Calculated properties

CaBe$_2$P$_2$(11$\bar{2}$0) slab (P$\bar{3}$m1), 9.3 Å film / DFT-HSE06 / calculated smallest direct gap 2.296 eV
In5P2As3 (C2), (100) surface, 14.2 Å film / DFT-HSE06 / calculated smallest direct gap 1.377 eV; vs experiment: In5P2As3 (alloy, F-43m): band gap = 0.79 eV (film, 77 K, photoluminescence)
AgCd$_2$AlS$_4$(100) slab (I$\bar{4}$2m), 8.6 Å film / DFT (LDA) / calculated smallest direct gap 1.344 eV
GaGeSe (R$\bar{3}$m) / HISS / calculated smallest direct gap 1.398 eV / hole mass (harmonic mean over directions) 0.262 m_e
KTlCl$_4$(001) slab (I4$_1$/a), 15.1 Å film / HSE12s / calculated smallest direct gap 4.106 eV
In$_2$Al$_2$AsSb$_3$ (P3m1) / EV93 / calculated smallest direct gap 0.162 eV
Ag3TeSe4 (Pmn21), (110) surface, 11.0 Å film / DFT-HSE06 / calculated smallest direct gap 0.736 eV
cesium tribromide (CsBr$_3$) (Pnma), (001) surface plane, 14.3 Å film / HISS / calculated smallest direct gap 4.071 eV
Al$_3$PAs$_2$ (I$\bar{4}$m2) / DFT-HSE06 / calculated smallest direct gap 2.538 eV
HgGa$_4$As$_4$S (R3m) / DFT-HSE06 / calculated smallest direct gap 1.149 eV
RbCaSb, film, in (100) orientation,, about 11 Å thick / HSEsol / calculated smallest direct gap 1.750 eV
HgGeSe(010) slab (P2$_1$/m), 7.9 Å film / HISS+SOC / calculated smallest direct gap 1.154 eV